When the hafnium titanium nickel silicide HfTiNi₂Si₂ (space group R3m) is calculated with PBEsol+DMFT, the largest long-lived d-shell local moment in the paramagnetic state is 0.026 μB and the max. d-shell μ_inst is 1.602 μB. We ran HSE06+D3 on SiNH₆F (space group R3m) (at 0.5 GPa) and found that its calculated electronic band gap is 6.61 eV. We ran PBEsol on CrB₂ (chromium diboride) (space group R-3m) (-2.4% biaxial strain in the (10-10) plane) and found that its density of states within about 0.2 eV of the Fermi energy is 0.389 states/eV per atom, its strain energy is 21.11 meV per atom and its average in-plane normal stress (+ tensile, − compressive) is -19.12 GPa. We ran HLE16 on Rb2KAg3Sb2 (space group R-3m) and found that its calculated electronic band gap is 2.23 eV. When the niobium chromium carbide NbCr₃C₄ (space group Fmm2) is calculated with PBEsol, the E_f is -0.07 eV/atom. When AcLaTl₂Te₃Se (space group C2/m) (Cm order with 42% unlike pairs) is calculated with PBEsol, the E_f is -1.15 eV/atom. We ran PBEsol on the cesium potassium niobium oxide CsKNb₂O₆ (space group Amm2) and found that its E_f is -2.55 eV/atom. When the calcium gold cadmium antimonide Ca₃Au₂Cd₂Sb₄ (space group P-3m1) is calculated with SG4, the volume is 26.0 Å3/atom. When K2BaPtO4 (space group I-4m2) (-2% biaxial strain in the (001) plane) is calculated with r2SCAN, the reflectance at 589 nm is 24.12 %, the refractive index at 589 nm is 1.376, the extinction coefficient k at 589 nm is 1.268, the refractive index at 193 nm is 2.308 and the extinction coefficient k at 193 nm is 1.048. When the tantalum nickel antimonide TaNi₆Sb (space group P4/mmm) is calculated with HSE06 (remark: without LO-TO splitting), the ω_max(Γ) is 256 cm^-1. We ran rVV10 on C₁₂H₄F₄Cl₂O₂ (space group P-1) and found that its volume is 12.3 Å3/atom. We ran SG4 on the lithium silver tantalum selenide LiAg₂TaSe₄ (space group I-4) (-4.5% uniaxial strain along [100]) and found that its strain energy is 3.485 meV per atom and its uniaxial stress (+ tensile, − compressive) is -0.932 GPa. When CrRhPtPd intermetallic (space group P4mm) (-3% biaxial strain in the (100) plane) is calculated with r2SCAN, the total magnetic moment per atom is 0.00 μB/atom. When the tungsten vanadium sulfide WVS₄ (space group Cmm2) (on the lattice of WMoS4) is calculated with r²SCAN+D3(BJ), the nearest-neighbor distance averaged over all atoms is 2.360 Å and the average V-site bond length (6 nearest neighbors) is 2.354 Å. We ran Stillinger-Weber (force field) on ordered Hg₀.₅Zn₀.₅Se (space group Ima2) and found that its energy difference ΔE with respect to the R3m ordered configuration is -3.390 meV per atom. We ran LDA+SOC on CS₂ (carbon bisulfide) (space group P4₂/mnm) (at 2 GPa) (remark: doubtful) and found that its m_h* (harmonic average over directions) is 0.745 m_e. When C5H6N2O5 (space group P-1) (at 3 GPa) is calculated with HSE06+D3(BJ), the calculated electronic band gap is 3.45 eV. We ran LDA on the sodium yttrium bismuth telluride Na₂YBiTe₄ (space group P2/m) (remark: doubtful) and found that its effective mass of electrons is 0.18 m_e. We ran r2SCAN on the gold gallium sulfide AuGaS₂ (space group I-42d) and found that its calculated electronic band gap is 0.33 eV. When the iron vanadium indium nitride FeV₂InN (space group P4/mmm) (spins parallel) is calculated with PBEsol, the total magnetic moment per atom is 0.36 μB/atom. When Y2ScInN4 (space group C2/m) is calculated with PBEsol, the ε(0) is 48.9. When Cs3TaO2S2 (space group Imm2) is calculated with r2SCAN, the volume is 35.4 Å3/atom. We ran PBEsol on the europium silver silicide EuAg₂Si₂ (space group I4/mmm) (-0.8% biaxial strain in the (110) plane) and found that its volume is 18.5 Å3/atom. Experiment gives unstrained EuAg2Si2 (I4/mmm) a volume of 19.37 Å³/atom (diffraction). We ran PBEsol+D3(BJ) on BaGe₂ (barium digermanide) (space group P-3m1) and found that its volume is 26.1 Å3/atom. As measured, BaGe2 (I41/amd) has a volume of 27.93 Å³/atom (diffraction).